{"formula": "MgSc3Se (magnesium scandium selenide)", "sg": "Cmmm", "xc": "BEEF-vdW", "volume per atom [Å^3/atom]": 25.1}
{"formula": "Pd10InHgSe2 (palladium indium mercury selenide)", "sg": "I4/mmm", "case": "-1% equibiaxial strain in (001)", "xc": "PET-MAD-S 1.6 (machine-learned potential)", "volume per atom [Å^3/atom]": 16.5}
{"formula": "Pd5Ag2As", "sg": "I4/mmm", "case": "-1.5% biaxial strain in the (110) plane", "xc": "GGA-PBEsol", "volume per atom [Å^3/atom]": 15.0}
{"formula": "Ca2ZnTe3", "sg": "Immm", "xc": "GGA-PBEsol", "volume per atom [Å^3/atom]": 28.6}
{"formula": "ZnTe (zinc telluride)", "sg": "P63mc", "case": "+2% equibiaxial strain in (0001)", "xc": "GGA-PBEsol", "volume per atom [Å^3/atom]": 28.5, "measured": "unstrained ZnTe (F-43m): volume = 28.22 Å³/atom (diffraction)"}
{"formula": "PbTiP2O8", "sg": "C2/m", "xc": "GGA-PBEsol", "volume per atom [Å^3/atom]": 13.1}
{"formula": "AuHg4 intermetallic", "sg": "I4/m", "xc": "SevenNet-l3i5 (machine-learned potential)", "volume per atom [Å^3/atom]": 27.0}
{"formula": "FOP", "sg": "P21", "xc": "rVV10", "volume per atom [Å^3/atom]": 15.6}
{"formula": "VMnFe4 intermetallic", "sg": "F-43m", "xc": "r2SCAN meta-GGA", "remark": "doubtful", "volume per atom [Å^3/atom]": 12.9}
{"formula": "MnCo2Pb", "sg": "Fm-3m", "xc": "SevenNet-0 (machine-learned potential)", "volume per atom [Å^3/atom]": 14.2}
{"formula": "WCrO6", "sg": "P4/nmm", "xc": "PET-OMAD-S (machine-learned potential)", "volume per atom [Å^3/atom]": 14.0}
{"formula": "Cu2HgO4Si", "sg": "Pmn21", "case": "uniaxial strain ∥ [010]: -1.5%", "xc": "optB88-vdW", "volume per atom [Å^3/atom]": 12.2}
{"formula": "rock-salt barium sulfide", "case": "+1.6% equibiaxial strain in (111)", "xc": "DFT-LDA", "volume per atom [Å^3/atom]": 31.6, "measured": "unstrained BaS (Fm-3m): volume = 32.58 Å³/atom (diffraction)"}
{"formula": "Hf2PtS4Se2", "sg": "Cm", "xc": "rev-vdW-DF2", "volume per atom [Å^3/atom]": 21.6}
{"formula": "Co2CuAl4 intermetallic", "sg": "R-3m", "xc": "DFT-LDA", "volume per atom [Å^3/atom]": 12.6}
{"formula": "HgGa6Al", "sg": "P4/mmm", "case": "at 10 GPa", "xc": "PET-OMat-S (machine-learned potential)", "volume per atom [Å^3/atom]": 17.0}
{"formula": "BaP (barium phosphide)", "sg": "P-6m2", "xc": "PET-MAD-S 1.6 (machine-learned potential)", "volume per atom [Å^3/atom]": 33.1}
{"formula": "Sr3Bi2S6 (strontium bismuth sulfide)", "sg": "R-3m", "xc": "rev-vdW-DF2", "volume per atom [Å^3/atom]": 26.7}
{"formula": "Cr5Si", "sg": "Cmmm", "xc": "SevenNet-l3i5 (machine-learned potential)", "volume per atom [Å^3/atom]": 11.7}
{"formula": "Cu2GeMnS4", "sg": "I-42m", "xc": "PET-OMat-S (machine-learned potential)", "volume per atom [Å^3/atom]": 19.2}
{"formula": "DyRbSe2 (dysprosium rubidium selenide)", "sg": "R-3m", "xc": "MACE-MPA-0 (machine-learned potential)", "volume per atom [Å^3/atom]": 31.4}
{"formula": "Y5Ti3N8 (yttrium titanium nitride)", "sg": "R-3m", "case": "uniaxial strain ∥ [1-100]: -0.8%", "xc": "HISS", "volume per atom [Å^3/atom]": 12.1}
{"formula": "FeSi2", "sg": "Fm-3m", "xc": "r2SCAN meta-GGA", "volume per atom [Å^3/atom]": 12.7, "measured": "FeSi2 (P4/mmm): volume = 12.47 Å³/atom (diffraction)"}
{"formula": "C6H8N2O2", "sg": "P21/c", "case": "-1% biaxial strain in the (010) plane", "xc": "rVV10", "volume per atom [Å^3/atom]": 8.3, "measured": "unstrained C6H8N2O2 (P21/c): volume = 9.13 Å³/atom (100 K, diffraction)"}